Within GGA-PBEsol, Ni<sub>2</sub>CuSn (Ama2, orthorhombic) (-2.4% biaxial strain in the (001) plane) is found to have a volume per atom of 13 A^3/atom. Experimentally, unstrained Ni2CuSn (Fm-3m) has a volume of 13.05 Å³/atom (diffraction).
RbMnTe2 (I-4m2) (+3% biaxial strain in the (100) plane) was studied in GGA-PBE, where its net magnetic moment μ equals 1.0 μ_B/atom.
Within PET-MAD-S 1.6 (machine-learned potential), RbYCdN<sub>2</sub> (P-4m2, tetragonal) is found to have a bulk elastic modulus of 42 GPa.
Na<sub>2</sub>GaBC<sub>2</sub> (P-6m2, hexagonal) was studied in SevenNet-0 (machine-learned potential), where its volume per atom equals 13 A^3/atom.
BaSi<sub>2</sub> (I4/mmm, tetragonal) was studied in LDA (remark: doubtful: it includes the strain energy of another functional's geometry), where its total-energy difference E − E_Pnma equals 203.4 meV per atom.
Pb<sub>2</sub>ScNbO<sub>6</sub> (Pmm2, orthorhombic) was studied in SCAN, where its computed band gap equals 2.8 eV. Experiment gives Pb2ScNbO6 (alloy, Pm-3m) a band gap of 3.2 eV (optical absorption edge).
Within GGA-PBEsol, an atomically thin sheet of GeSe (+1.6% biaxial strain in its plane) is found to have a ⟨d<sub>NN</sub>⟩ of 2.499 angstrom, a thickness excluding van der Waals radii of 2.607 angstrom, a min. Ge–1NN distance of 2.499 angstrom and a longest Ge–X distance (X = first-shell neighbor) of 2.676 angstrom.
CuGe<sub>2</sub>SnO<sub>5</sub> (P3m1, trigonal) was studied in rev-vdW-DF2, where its volume per atom equals 15 A^3/atom.
Within MACE-MPA-0 (machine-learned potential), Pb6SiO8 (P63mc) is found to have a volume per atom of 21 A^3/atom.
Within MACE-MPA-0 (machine-learned potential), Mn3Ru3In2C2 (P4mm) (+1.2% shear strain between [001] and [110]) is found to have a total energy per atom referenced to zero strain of 0.443 meV per atom and a τ of 0.887 GPa.
Within GGA-PBEsol, β-Si<sub>3</sub>N<sub>4</sub> (P6<sub>3</sub>/m, hexagonal) (started as P63) is found to have a volume per atom of 11 A^3/atom. Measurements on Si3N4 (P63/m) find a volume of 10.39 Å³/atom (150 K, diffraction).
HgCdSeTe (Amm2, orthorhombic) was studied in GGA-PBEsol, where its volume per atom equals 26 A^3/atom.
SrCaHf<sub>2</sub>O<sub>6</sub> (Fm-3m, cubic) was studied in GGA-PBEsol (remark: doubtful), where its hole eff. mass (directional harmonic avg.) equals 1.251 m0.
Ca<sub>2</sub>Mg<sub>2</sub>OF<sub>6</sub> (Pmmn, orthorhombic) (+1% biaxial strain in the (001) plane) was studied in PBE+D3(BJ), where its computed band gap equals 4.7 eV.
Within GGA-PBE, GeC (Pm, monoclinic) (-1% uniaxial strain along [100]) is found to have a computed band gap of 0.0 eV.
Within MACE-MPA-0+D3(BJ) (machine-learned potential), SnGeO<sub>3</sub> (R32, rhombohedral) is found to have a bulk elastic modulus of 145 GPa.